## Ti2W7 (P-3m1), Ta substituting for W (next to 4 Ti and 10 W), 1 in 28
r2SCAN meta-GGA results
length of lattice vector a: 4.488 angstrom
lattice constant c: 8.188 angstrom
avg. dopant–NN distance (14 neighbors): 2.939 angstrom
volumetric strain based on volume per atom: 0.419 %

## Nb4N5 (I4/m, #87), carbon dopant on a nitrogen site (CN) (5-fold site), 1/20 substitution
r2SCAN meta-GGA results
length of lattice vector a: 6.895 angstrom
lattice constant c: 4.278 angstrom
avg. dopant–NN distance (5 neighbors): 2.156 angstrom
volumetric strain based on volume per atom: 0.409 %

## FeCoNiGa (I-4m2, #119), ruthenium dopant on a cobalt site (RuCo), 1/8 substitution
DFT (PBEsol) results
length of lattice vector a: 3.725 angstrom
lattice constant c: 6.559 angstrom
avg. dopant–NN distance (12 neighbors): 2.570 angstrom
volumetric strain based on volume per atom: 1.268 %

## Ge2Si5 (I-4m2, #119)
r2SCAN meta-GGA results
length of lattice vector a: 3.895 angstrom
lattice constant c: 38.46 angstrom

## La4Pt3Ag (Pmm2), Pb substituting for Ag, 1 in 4
r2SCAN meta-GGA results
length of lattice vector a: 4.030 angstrom
b: 4.645 angstrom
lattice constant c: 11.28 angstrom
avg. dopant–NN distance (9 neighbors): 3.227 angstrom
volumetric strain based on volume per atom: 1.256 %

## Sn2Si3Ge5 (Cm), Sb substituting for Si (site 1 of 3), 1 in 9
r2SCAN meta-GGA results
length of lattice vector a: 13.57 angstrom
b: 4.156 angstrom
lattice constant c: 10.03 angstrom
avg. dopant–NN distance (4 neighbors): 2.663 angstrom
volumetric strain based on volume per atom: 2.649 %

## ilmenite-type ZnSnO3, cadmium dopant on a tin site (CdSn), 25% Cd doping
HSE06 hybrid DFT results
length of lattice vector a: 5.314 angstrom
lattice constant c: 14.15 angstrom
avg. dopant–NN distance (6 neighbors): 2.173 angstrom
volumetric strain based on volume per atom: 1.006 %

## Ti2GeO6 (C2/c, #15)
DFT (PBEsol) results
length of lattice vector a: 11.53 angstrom
b: 12.28 angstrom
lattice constant c: 5.899 angstrom
ρ: 2.444 g/cm^3
average nearest-neighbor distance: 1.768 angstrom
β (conventional cell): 120.7 deg

## Zr10FeSb5 (C2, #5), titanium dopant on a zirconium site (TiZr) (6-fold site), 1/20 substitution
DFT (PBEsol) results
length of lattice vector a: 12.30 angstrom
b: 11.03 angstrom
lattice constant c: 5.435 angstrom
avg. dopant–NN distance (6 neighbors): 2.780 angstrom
volumetric strain based on volume per atom: -0.905 %

## K2HfH6 (P-62m)
HSE06 hybrid DFT results
length of lattice vector a: 6.342 angstrom
lattice constant c: 3.268 angstrom
ρ: 3.833 g/cm^3
average nearest-neighbor distance: 2.144 angstrom
min. internuclear distance: 1.954 angstrom

## Mg3Cd3S2Te4 (P1), Cl substituting for S (next to 2 Cd and 2 Mg), 1 in 6
r2SCAN meta-GGA results
length of lattice vector a: 4.530 angstrom
b: 8.896 angstrom
lattice constant c: 9.709 angstrom
avg. dopant–NN distance (4 neighbors): 2.783 angstrom
volumetric strain based on volume per atom: 1.200 %

## In3Ga2AlN6 (R3, #146), oxygen dopant on a nitrogen site (ON) (site 1 of 4), 8.33% O doping
r2SCAN meta-GGA results
length of lattice vector a: 5.784 angstrom
lattice constant c: 16.60 angstrom
avg. dopant–NN distance (4 neighbors): 2.116 angstrom
volumetric strain based on volume per atom: 0.723 %

## MnCoPtAl (F-43m, #216)
r2SCAN meta-GGA results
length of lattice vector a: 5.961 angstrom

## Mg3BN3 (P4/mmm, #123), tin dopant on a boron site (SnB), 1/4 substitution
r2SCAN meta-GGA results
length of lattice vector a: 3.114 angstrom
lattice constant c: 8.178 angstrom
avg. dopant–NN distance (2 neighbors): 1.972 angstrom
volumetric strain based on volume per atom: 6.223 %

## Ta2Se (P4/nmm)
r2SCAN+rVV10 results
length of lattice vector a: 3.368 angstrom
lattice constant c: 9.985 angstrom
observed: a = 3.375, c = 9.832 Å

## TiNiCuAl (F-43m)
r2SCAN meta-GGA results
length of lattice vector a: 5.909 angstrom
ρ: 6.346 g/cm^3
average nearest-neighbor distance: 2.559 angstrom
min. internuclear distance: 2.559 angstrom